Computed values

formula; symmetry; case; functional; computed electronic band gap [eV]; lab value
ordered AlP0.5As0.5; P3m1; +3.6% shear deformation between [1-100] and [0001]; GW (G0W0@LDA); 2.2; -
ordered Cd0.25Zn0.75O; R3m; ε_biax = +1.5% in the (0001) plane; r2SCAN; 0.5; Cd0.25Zn0.75O (alloy, P63mc): band gap 2.46 eV (film, near-band-edge luminescence)
CsNbO6W; Imma; ε_biax = +1.5% in the (100) plane; PBEsol; 2.7; unstrained CsNbO6W (alloy, Fd-3m): band gap 3.5 eV (diffuse reflectance)
In3GaSe3S; P3m1; -0.5% biaxial strain in the (0001) plane; PBE0@PBE; 1.8; -
lanthanum vanadite (LaVO3); Pm-3m; at a pressure of 2 GPa; HSE06; 0.0; LaVO3 (Pnma) at ambient pressure: optical gap 1.0 eV (indirect absorption edge, approximate)
Pb2Bi2Te5; P-3m1; -; HSE06; 0.0; -
BrCsI2Sn perovskite; P4/mmm; -; HSE06@PBE; 0.6; BrCsI2Sn (phase not stated): optical gap 1.37 eV (Tauc plot)
GeO8Ti3; P4/mmm; -; PBE+U; 0.6; -
I2K2Na2O; I4/mmm; +1.8% shear deformation between [100] and [001]; PBEsol; 1.4; -
BrPPbSr; Pmm2; -; HSE06; 0.7; -
Bi2GeTe4; -; sheet, biaxial strain ε_∥ = +1%; PBE; 0.2; -
ordered Ge0.4Si0.6; Cm; -3% (010) biaxial strain, out-of-plane dimension fixed; rSCAN; 0.3; -
PbSn3O4; Cm; -; LDA; 1.3; -
rhombohedral antimony triiodide; -; ε_biax = +2% in the (0001) plane; r2SCAN+D3(BJ); 2.2; unstrained SbI3 (R-3): band gap 2.3 eV
Ga4SeS3; P3m1; -0.8% biaxial strain in the (0001) plane; PBE0@PBE; 2.8; -
In2O2Te; I4/mmm; -; HSEsol; 0.0; -
InAl2P3; P3m1; on the lattice of InAl2As3; PBE0@PBE; 2.8; -
O2PbSeZr; P4/mmm; at a pressure of 5 GPa; HSE06@PBE; 1.3; -
AsGa4PSb2; Cm; -3% (001) biaxial strain, out-of-plane dimension fixed; PBE; 0.2; -
Ba2Zn3As2O2; I4/mmm; -; HSEsol; 1.0; -
MnVSb2; P-3m1; -; PBEsol; 0.0; -
Mo5Nb2; Fmmm; uniaxial [100] strain of -1%; PBEsol; 0.0; -
Ba2O6TiZr; P4/mmm; uniaxial [110] strain of -1.2%; PBEsol; 1.8; unstrained Ba2O6TiZr (alloy, Pm-3m): band gap 3.3 eV (diffuse reflectance)
Cl6Cs4Zn; Im-3m; uniaxial [001] strain of +3%; PBE; 3.9; -
tantalum phosphide (TaP); P-6m2; -; HSE03; 0.0; TaP (I41md): band gap 0 eV (metallic, no gap)
InGaAlP3; P3m1; +1.2% shear strain between [1-100] and [0001]; LDA; 1.0; -
ordered Mg0.625Zn0.375O; R3m; ε_biax = -2.25% in the (0001) plane; r2SCANh+D4; 4.1; -
NiPtSi2; Pmc21; uniaxial [010] strain of -3.6%; LDA; 0.0; -
Al2GaInO6; R3; -; PBE; 3.3; -
Al3GaIn2Sb6; P3m1; -; PBE; 0.0; -
ordered W0.75Mo0.25Se2; P-6m2; ε_biax = -3% in the (0001) plane; HSE06@PBE; 1.3; -
AlNi2Sb; Pmn21; -; r2SCAN+rVV10; 0.0; -